DFT results

| compound | space group | case | theory | remark | result | experiment |
|---|---|---|---|---|---|---|
| trigonal Hf1 S4 Sn1 | P-3m1, No. 164 | under uniaxial strain of +1% in the [11-20] direction, other dimensions fixed | PBE+D3(BJ) | - | ΔE vs. the undeformed cell 0.920 meV atom⁻¹; applied uniaxial stress (σ > 0 for tension) 1.315 GPa | - |
| Ni3Au3Al2 | R3m | at 20 GPa | DFT-PBEsol | - | unit cell dimension a 4.121 Å; lattice constant c 20.56 Å; ρ 13.52 g/cm^3; average distance from each atom to its closest neighbor 2.447 Å; average Au-site bond length (14 nearest neighbors) 2.725 Å | - |
| hexagonal O3 Sc1 Y1 | P6_3/mmc, No. 194 | +1.6% uniaxial deformation along [1-100] | DFT-PBE | doubtful | reciprocal of the direction-averaged inverse hole effective mass 1.411 mₑ | - |
| trigonal Ge1 Si2 Sn3 | P3m1, No. 156 | (10-10)-plane biaxial strain: -0.5% | DFT-PBE | - | volume 28.3 Å³ per atom | - |
| Zn3In2Si3N8 | Pm | -1% uniaxial strain along [100] | PET-OMAD-S (machine-learned potential) | - | volume 11.5 Å³ per atom | - |
| trigonal Co6 Ga2 Mn3 Sb1 | P-3m1, No. 164 | - | PET-OMat-S (machine-learned potential) | - | bulk elastic modulus 183 GPa | - |
| InBAl2N4 | P3m1 | - | PET-MAD-S 1.6 (machine-learned potential) | - | ΔH_f -0.80 eV atom⁻¹ | - |
| cubic Mg2Ge | - | - | vdW-DF2 | without LO-TO splitting | maximum zone-center phonon frequency (no LO-TO splitting) 269 1/cm | - |
| orthorhombic P1 Te4 V1 | Cmmm, No. 65 | 0.5 GPa | DFT-PBE | - | volume 27.9 Å³ per atom | - |
| NaAg2 | Fd-3m | - | SevenNet-0 (machine-learned potential) | - | volume 21.7 Å³ per atom | volume 20.72 Å³/atom (diffraction) |
| hexagonal Al1 Ga1 In2 O6 | P-6m2, No. 187 | -1.5% uniaxial deformation along [11-20] | MACE-MPA-0 (machine-learned potential) | - | ΔE vs. the undeformed cell 1.428 meV atom⁻¹; applied uniaxial stress (σ > 0 for tension) -2.646 GPa | - |
| monoclinic Al6 Ta1 Ti1 | C2/m, No. 12 | - | DFT-PBEsol | - | ρ 5.205 g/cm^3; average distance from each atom to its closest neighbor 2.695 Å; unit cell dimension a 9.367 Å; lattice constant b 3.817 Å; lattice constant c 7.639 Å; lattice angle β of the conventional cell 114.1 degrees | - |
| tetragonal ordered Sn0.6Ge0.4 | P4/mbm, No. 127 | under uniaxial strain of +1% in the [110] direction, other dimensions fixed | AM05 | - | density of states within about 0.2 eV of the Fermi energy 0.473 states/eV per atom | - |
| Cd2AsCl | R3m | - | PBE+D3(BJ) | - | volume 29.5 Å³ per atom | - |
| hexagonal Ca2 Ge1 O4 | P6_3mc, No. 186 | - | DFT-PBE | doubtful: it includes the strain energy of another functional's geometry | E − E(P21/c) 260.3 meV atom⁻¹ | - |
| monoclinic Cs1 Ni1 O8 Sn3 | Cm, No. 8 | - | DFT-r2SCAN | - | highest spin moment of any atom 1.070 μ_B | - |
| orthorhombic C2 Nb3 | Pnma, No. 62 | - | DFT-PBE | - | ΔH_f -0.36 eV atom⁻¹ | - |
| HfAsI | P3m1 | - | GW (G0W0@PBE) | - | calculated band gap 1.72 eV | - |
| rhombohedral Bi1 Fe1 La2 O6 | R-3, No. 148 | - | r2SCANh | not the ground state | highest spin moment of any atom 4.032 μ_B | - |
| Se4 Te2 Zr3 | - | isolated sheet, at the lattice parameters of Pt3Se4Te2 | DFT (LDA) | doubtful | work function 5.50 eV | - |
| tetragonal Cs2 Ga1 I6 Li1 | P4/mmm, No. 123 | - | DFT-PBE | - | ΔH_f -1.11 eV atom⁻¹ | - |
| Se1 Te1 W1 | - | isolated sheet, uniaxial strain of +2.25% parallel to the shortest primitive vector | DFT-PBEsol | doubtful | EA 3.99 eV | - |
| rhombohedral Al1 In1 O3 | R-3c, No. 167 | - | MACE-MPA-0 (machine-learned potential) | without LO-TO splitting | maximum zone-center phonon frequency (no LO-TO splitting) 667 1/cm | - |
| monoclinic InSe | C2/m, No. 12 | +2.25% uniaxial deformation along [010] | PBE+D3(BJ) | without LO-TO splitting | maximum zone-center phonon frequency (no LO-TO splitting) 210 1/cm | unstrained InSe (γ (3R), R3m): highest zone-centre phonon 225 cm⁻¹ (single crystal, A1 nonpolar mode, Raman scattering) |